DFT results

Compound, Symmetry, Case, Method, Remark, Atomic volume [Å³ per atom], observed
rhombohedral ZnIn₄P₄Te, "R3m, No. 160", -, SevenNet-0 (machine-learned potential), -, 27.0, -
ZnTe, P63/mmc, started as Cmcm, DFT-r2SCAN, doubtful: it relaxed to a cell whose proportions differ from the given one's by over 8%, 30.3, ZnTe (F-43m): volume 28.22 Å³/atom (diffraction)
trigonal TePCl, "P3m1, No. 156", -, HSE06+D3, -, 24.6, -
tetragonal Ti₂FeNi₉, "P4/mmm, No. 123", -, DFT-HSE06, -, 11.3, -
rhombohedral Al₆C₃N₂, "R3̄m, No. 166", -1% axial strain in the [11̄00] direction, MACE-MPA-0 (machine-learned potential), -, 11.5, unstrained Al6C3N2 (R-3m): volume 11.08 Å³/atom (diffraction)
orthorhombic Cu₂HgSiO₄, "Pmn2₁, No. 31", -1.5% axial strain in the [010] direction, DFT-r2SCAN, -, 11.9, -
KBaMo6Te6, P-6, -, optPBE-vdW, -, 27.0, -
trigonal ZrSn₂PtS₈, "P3m1, No. 156", +3% axial strain in the [11̄00] direction, rev-vdW-DF2, -, 21.9, -
hexagonal PtNi₇, "P6̄m2, No. 187", "biaxial ε∥ = -2.4%, (0001) plane", SevenNet-l3i5 (machine-learned potential), -, 11.1, -
hexagonal KCdCO₃F, "P6̄m2, No. 187", -, DFT (LDA), -, 13.4, "volume 14.44 Å³/atom (293 K, diffraction)"
rhombohedral SnSi₈C, "R3m, No. 160", -, DFT-PBEsol, -, 19.2, -
orthorhombic Mg₂TiSiN₄, "Pmc2₁, No. 26", -, DFT-PBEsol, -, 11.4, -
hexagonal SrLa₂Cu₃Ag₃, "P6̄2m, No. 189", -0.8% axial strain in the [112̄0] direction, DFT-r2SCAN, -, 23.3, -
tetragonal V₂PdAu, "P4/mmm, No. 123", -, r²SCAN+SOC, -, 14.4, -
tetragonal Co₂PdFe₄, "I4mm, No. 107", "biaxial ε∥ = +1.6%, (110) plane", DFT-r2SCAN, -, 12.3, -
orthorhombic La₄AsTe₃, "Cmmm, No. 65", -, DFT-HSE06, -, 32.7, -